| formula | space group | system | theory | average volume per atom [Å³/atom] | expt. |
|---|---|---|---|---|---|
| TiZrGe2 | P-6m2, No. 187 | - | PET-OMAD-S (machine-learned potential) | 18.4 | - |
| Sn5S3Se7 | Cm, No. 8 | - | PET-OMAD-S+D3(BJ) (machine-learned potential) | 22.8 | - |
| chalcopyrite copper indium telluride | - | under biaxial strain of +0.75% in the (110) plane | PET-MAD-S 1.6 (machine-learned potential) | 30.6 | unstrained CuInTe2 (I-42d): volume 29.33 Å³/atom (diffraction) |
| NiPd2Co | Pmm2, No. 25 | - | PBEsol | 12.7 | - |
| SnSiGe2 | Cm, No. 8 | under biaxial strain of -1% in the (100) plane | PBEsol | 24.4 | - |
| Na2CdGeO4 | I-4m2 | at 3 GPa | PBEsol | 11.2 | - |
| WMoCuAl5 | P4/mmm | - | PBE | 14.8 | - |
| Zr2BaSrO6 | Amm2, No. 38 | - | PBE | 14.8 | - |